First-principles data

InYF6 (space group P4/mmm) was studied in r²SCAN+SOC, where its conduction-band effective mass equals 0.59 m₀.
Within DFT (PBE), CrFeAlSb (space group P21) (-1% uniaxial strain along [001]) (remark: doubtful: the average over energy may be far from the value at the Fermi level itself, and can even change the other way) is found to have a DOS near EF (about ±0.2 eV) of 0.567 states/eV per atom and an electron spin polarization in an energy window around EF of -32.22 %.
Within DFT (PBE), fcc nickel is found to have a DOS near EF (about ±0.2 eV) of 1.688 states/eV per atom, an average Fermi velocity of 2.818 10⁵ m/s, an electron spin polarization in an energy window around EF of -79.31 % and a maximum atom-resolved spin moment of 0.683 μB. Measurements on it find an ordered moment of 0.6 μB (fcc, for Ni, 0 K, neutron diffraction).
Ti4GeSi7 (space group C2) was studied in DFT (PBEsol), where its a-axis lattice constant equals 4.789 Å, its unit cell dimension b equals 8.227 Å, its unit-cell edge length c equals 8.535 Å, its mass density equals 4.550 g/cc, its mean nearest-neighbor separation equals 2.525 Å and its conventional-cell β equals 90.01 deg.
Pt2Pd3Ge2Sn3 (space group P3m1) was studied in DFT (r2SCAN), where its DOS near EF (about ±0.2 eV) equals 0.468 states/eV per atom.
Within DFT (PBEsol), Ni4ErY3Sb4 (space group P-43m) is found to have a DOS near EF (about ±0.4 eV) of 0.662 states/eV per atom, an electron spin polarization in an energy window around EF of -58.15 % and a maximum atom-resolved spin moment of 2.626 μB.
HgCdS2 (space group P3m1) was studied in PET-MAD-S 1.6 (machine-learned potential), where its cell volume per atom equals 26 Å³/atom.
Within DFT (r2SCAN), MgO (space group Fm-3m) (+1% biaxial strain in the (001) plane) is found to have a cell volume per atom of 9 Å³/atom. Experimentally, unstrained MgO (Fm-3m) has a volume of 9.34 Å³/atom (diffraction).
Co3Rh (space group Cmmm) (+3% shear strain between [001] and [010]) was studied in DFT (PBE), where its mean nearest-neighbor separation equals 2.473 Å, its smallest first-neighbour distance of rhodium equals 2.546 Å and its largest Rh–ligand distance in the first coordination shell equals 2.613 Å.
boron suboxide (space group R-3m) (+1.6% uniaxial strain along [1-100], other dimensions held) was studied in r²SCAN+rVV10 (remark: doubtful), where its harmonic average of the effective mass of holes over crystal directions equals 0.499 m₀.
PbGeSTe (space group R3m) was studied in DFT (PBEsol), where its elastic-constant Debye temperature TD equals 211.4 K.
Within DFT (PBE), TiNb2ZrSi4 (space group Pmm2) (at 5 GPa) is found to have a largest Si–ligand distance in the first coordination shell of 2.986 Å and a relative change in volume ΔV/V0 of -3.461 %.
Within DFT (PBE), NbTiCa2O6 (space group P4/mmm) (remark: doubtful: it includes the strain energy of another functional's geometry) is found to have a formation energy of -3.0 eV per atom.
Sn6Cu5Au (space group P-3m1) was studied in SevenNet-l3i5 (machine-learned potential), where its incompressibility equals 74 GPa.
Within DFT-LDA, SnGe (space group P63mc) is found to have a cell volume per atom of 28 Å³/atom.
K6Si2O7 (space group P2_1/c) was studied in PET-OMAD-S (machine-learned potential), where its cell volume per atom equals 17 Å³/atom. In the lab, it shows a volume of 17.05 Å³/atom (diffraction).
Ti3Lu4O12 (space group R-3) (-1% biaxial strain in the (0001) plane) was studied in DFT (PBEsol) (remark: doubtful), where its harmonic average of the effective mass of holes over crystal directions equals 0.954 m₀.
Within DFT (PBEsol), zinc blende gallium arsenide (space group F-43m) (+1.5% shear strain between [110] and [001]) is found to have a harmonic average of the effective mass of holes over crystal directions of 0.065 m₀, a strain energy of 0.881 meV/atom and a σ_shear of 0.827 GPa. In experiments on unstrained GaAs (zinc blende, F-43m), the hole mass is 0.5 m_e.
Within PBE+D3(BJ), W2S3Se (space group P3m1) is found to have a formation energy of -0.9 eV per atom.
Al2YLaO6 (space group R32) (+3.6% uniaxial strain along [11-20], other dimensions held) was studied in DFT (r2SCAN) (remark: doubtful: the cells may differ in a second way, such as a distortion that only some of them made, so their differences needn't come from the stated change), where its calculated band gap equals 4.8 eV.
Within DFT (r2SCAN), gray selenium (remark: without LO-TO splitting) is found to have a highest optical phonon frequency at Γ of 243 cm-1. As measured, it has a highest zone-centre phonon of 233 cm⁻¹ (trigonal, vibrational spectroscopy).
Within PBE+U, Ru2Eu3Ge3 (space group Cmcm) is found to have a net spin moment of 2.7 Bohr magnetons per atom.
CdCo3N (space group Pm-3m) (spins ferromagnetic) was studied in DFT-LDA, where its DOS near EF (about ±0.4 eV) equals 1.150 states/eV per atom, its electron spin polarization in an energy window around EF equals -29.47 % and its maximum atom-resolved spin moment equals 0.772 μB.
Ga2S3 (space group R-3c) (+2.4% biaxial strain in the (0001) plane) was studied in DFT (PBE), where its cell volume per atom equals 19 Å³/atom. Experiment gives unstrained Ga2S3 (Cc) a volume of 21.34 Å³/atom (294 K, diffraction).
Cd3PbSe4 (space group Cm) (-2.4% biaxial strain in the (100) plane) was studied in PW91, where its calculated minimum direct band gap equals 1.706 eV.
Within DFT (PBEsol), CuPt-ordered InGaP2 (space group R3m) (at 1 GPa) is found to have an a-axis lattice constant of 3.980 Å, a unit-cell edge length c of 19.60 Å, a mass density of 4.567 g/cc, a mean nearest-neighbor separation of 2.392 Å, a smallest first-neighbour distance of phosphorus of 2.338 Å and a largest P–ligand distance in the first coordination shell of 2.530 Å.
Within DFT (PBEsol), AlInO3 (space group P6_3/mmc) (at 3 GPa) is found to have a relative change in volume ΔV/V0 of -1.463 %.
NaCl-type strontium selenide (at 4 GPa) was studied in PBEsol+D3(BJ), where its cell volume per atom equals 27 Å³/atom. Measurements on SrSe (Fm-3m) at ambient pressure find a volume of 30.23 Å³/atom (diffraction).
Within DFT (r2SCAN), ZrAs2 (space group Pnma) is found to have a DOS near EF (about ±0.4 eV) of 0.160 states/eV per atom.
TaSiC2 (space group P6_3mc) was studied in DFT (r2SCAN) (remark: doubtful: it includes the strain energy of another functional's geometry), where its formation energy equals 0.0 eV per atom.
ScSbSe2Te (space group R3m) was studied in PBE+D3(BJ), where its conduction-band effective mass equals 1.37 m₀.
NaNdZr2O6 (space group Fm-3m) (at 15 GPa) was studied in PET-OMat-S (machine-learned potential), where its cell volume per atom equals 13 Å³/atom.